Calculated properties

With r2SCAN, at 300 K with vibrations, we obtain for CdAl2S4 (Pc) a phonon-corrected volume V at room temperature from the r2SCAN meta-GGA of 22.99 Å^3/atom. Experimentally, CdAl2S4 (I-4) has a volume of 22.82 Å³/atom (diffraction). Calculations on MgAgAs-type NiLuSb (carriers: holes) with PBEsol, with HSE06's band energies yield a μ$_p$ along the axis of maximum hole mobility, from full matrix elements of 1000 cm² V⁻¹ s⁻¹, a hole weighted mobility μ$_w$ (mobility × DOS mass^(3/2)) of 350 cm² V⁻¹ s⁻¹, a hole transport relaxation time τ$_h$ of 180 fs, an absolute value of the Seebeck coefficient S at p = 10¹⁸ cm⁻³ (p-type, same model) of 370 uV/K, a percentage of hole resistivity due to acoustic phonon scattering (rounded to the nearest 5%) of 15 % and a hole density-of-states effective mass (HSE06 bands) of 0.49 mₑ.